Calculated properties

We ran HSE on Ti₃Sn₂S₃Se₇ [P3m1, #156] and found that its calculated E_g (direct) is 0.949 eV.

We ran r2SCAN+D4 on C₁₂Cl₈N₄S₂ [C2/m, #12] and found that its mean atomic volume is 17 Å3/atom.

We ran MACE-MPA-0 (machine-learned potential) on NbMoB2 [Amm2] and found that its ΔE_f is -0.7 eV atom⁻¹.

When Pb6STe5 [C2/m] (-1% biaxial strain in the (010) plane) is calculated with PET-OMat-S (machine-learned potential), the mean atomic volume is 34 Å3/atom.

In experiments on Sc2Ge2O7 (C2/m), the refractive index is 1.847. When Sc₂Ge₂O₇ [P4₃2₁2, #96] is calculated with r²SCAN, the lowest optical phonon frequency at Γ (imaginary shown as negative) is 88.77 cm⁻¹, the orientationally averaged electronic relative permittivity ε_r,∞ is 3.884, the polarization-averaged long-wavelength refractive index is 1.971 and the birefringence Δn (n_e − n_o) is -0.022.

We ran r²SCAN on MnMoP2 [P63/mmc] (remark: doubtful) and found that its elastic modulus C44 is 168.2 GPa, its Hill-averaged Poisson ratio is 0.203, its polycrystalline longitudinal sound velocity is 6.832 km s⁻¹, its v_t (polycrystal) is 4.172 km s⁻¹ and its Debye characteristic temperature from elastic data is 571.6 K.

When Ba₂Nb₅O₉ [P4/mmm, #123] (+2.25% biaxial strain in the (100) plane) is calculated with GGA-PBEsol, the DOS within ~0.4 eV of E_F is 0.222 states/eV per atom, the strain energy per atom is 16.60 meV/atom and the mean in-plane stress (negative in compression) is 8.602 GPa.

We ran GGA-PBEsol on Cd₃Dy [I4/mmm, #139] (-2.4% uniaxial strain along [110]) and found that its mean strain normal to the load axis is 1.029 %.

When Zr₂HfSn₂Se₁₀ [P3m1, #156] is calculated with rev-vdW-DF2 (remark: doubtful: the gap is so narrow that the bands may be inverted), the orientationally averaged effective hole mass (harmonic average) is 0.530 mₑ.

We ran HSE on Zr₃TiSe₈ [Cmmm, #65] and found that its mean atomic volume is 25 Å3/atom.

When CrFe3 [R-3m] is calculated with MEAM (force field), the elastic modulus C44 is 74.66 GPa, the Hill-averaged Poisson ratio is 0.298, the polycrystalline longitudinal sound velocity is 6.197 km s⁻¹, the v_t (polycrystal) is 3.326 km s⁻¹ and the Debye characteristic temperature from elastic data is 485.9 K.

When W₂VS₃Se₃ [Cm, #8] (+3% biaxial strain in the (100) plane) is calculated with r2SCAN+D3(BJ), the longest W–neighbour distance in the first coordination sphere is 2.541 Å and the lattice strain perpendicular to the (100) planes is -1.551 %.

We ran r²SCAN on KInC₂O₆ [R-3, #148] (remark: doubtful) and found that its orientationally averaged effective hole mass (harmonic average) is 3.565 mₑ.

When half-Heusler NdNiBi is calculated with N12, the DOS within ~0.2 eV of E_F is 2.663 states/eV per atom, the mean magnitude of the group velocity on the Fermi surface is 0.781 10⁵ m/s, the DOS spin polarization near E_F is 79.25 % and the maximum site-projected spin moment is 3.169 Bohr magnetons.

When Sr₄PdCuZn₂ [P-6, #174] is calculated with r²SCAN, the mean atomic volume is 33 Å3/atom.

We ran r²SCAN on W4VB6 [Cmmm] and found that its DOS within ~0.4 eV of E_F is 0.361 states/eV per atom.

When C₂H₆N₁₀S₂ [P-1, #2] is calculated with HSEsol, the electron effective mass m* is 2.58 mₑ.

We ran r²SCAN on ScLuZr₆ [P-6m2, #187] and found that its mean atomic volume is 24 Å3/atom.

When SrAg2SnSe4 [I-42m] is calculated with HSE (remark: doubtful), the calculated E_g (direct) is 1.340 eV.

We ran revTPSS on La₅As₄Bi [I4/mmm, #139] (-3% uniaxial strain along [110]) and found that its R at 589 nm is 34.88 %, its refractive index at 589 nm is 3.061, its k (589 nm) is 1.520 and its k (193 nm) is 2.362.

We ran HLE16 on BN [P-6m2, #187] (+2% uniaxial strain along [1-100]) (remark: doubtful) and found that its electron effective mass m* is 1.41 mₑ.

Measurements on MnS2 (Pa-3) find a band gap of 2.0 eV (approximate value quoted from Zhou et al.). When MnS₂ [R-3m, #166] is calculated with rev-vdW-DF2, the calculated band gap is 0.0 eV.

Measurements on Fe1.5Ge (alloy, Ni2In type, P63/mmc) find a saturation moment per atom of 0.84 μB. We ran DFT-LDA on Fe₃Ge₂ [R-3m, #166] (spins parallel) and found that its magnetic moment is 0.9 μB/atom.

When Fe5PdNi6 [Cmmm] (-4.5% uniaxial strain along [100], other dimensions held) is calculated with GGA-PBEsol, the DOS within ~0.4 eV of E_F is 0.914 states/eV per atom, the DOS spin polarization near E_F is -30.89 %, the maximum site-projected spin moment is 2.603 Bohr magnetons, the strain energy per atom is 21.05 meV/atom and the uniaxial normal stress (compression negative) is -13.06 GPa.

When MgCdZn4Se6 [Cm] (on the lattice of MgCdZn4S6) is calculated with HSE, the calculated band gap is 3.0 eV.

When BaCa₃O₄ [Cmmm, #65] is calculated with vdW-DF2, the mean atomic volume is 17 Å3/atom.

Experiment gives CaAgAs (P-62m) a Debye temperature of 278 K (single crystal, calorimetric, low-temperature Cp/T fit with T^3 and T^5 terms). When CaAgAs [P-6m2, #187] is calculated with PET-OMAD-S (machine-learned potential), the elastic modulus C44 is 18.16 GPa, the Hill-averaged Poisson ratio is 0.299, the polycrystalline longitudinal sound velocity is 4.153 km s⁻¹, the v_t (polycrystal) is 2.225 km s⁻¹ and the Debye characteristic temperature from elastic data is 262.9 K.

When TeAsI [P2₁/m, #11] (+1.2% biaxial strain in the (100) plane) is calculated with HSE06+D3, the lattice parameter along the a axis is 6.924 Å, the b lattice parameter is 4.080 Å, the lattice parameter c is 7.129 Å, the calculated density is 5.435 g/cm³, the mean nearest-neighbor separation is 2.798 Å and the minimum first-shell distance around As is 2.683 Å.

When 1T-NbS2 [P-3m1] (+2% uniaxial strain along [11-20]) is calculated with GFN1-xTB (tight binding), the mean atomic volume is 16 Å3/atom.

We ran GGA-PBEsol on Pr₂ZrO₂ [I4/mmm, #139] (remark: doubtful: the cells may be in different spin or electronic states, so their differences needn't come from the stated change) and found that its calculated density is 6.431 g/cm³, its mean nearest-neighbor separation is 2.535 Å, its lattice parameter along the a axis is 3.897 Å and its lattice parameter c is 13.77 Å.

We ran DFT-LDA on NbIr₂Co [Amm2, #38] (remark: doubtful: it includes the strain energy of another functional's geometry) and found that its ΔE relative to Cmcm is 22.97 meV/atom.

We ran SevenNet-l3i5 (machine-learned potential) on Pd₂NiGe₄ [R-3m, #166] (remark: without LO-TO splitting) and found that its highest-frequency Γ mode without LO–TO splitting is 254 cm⁻¹.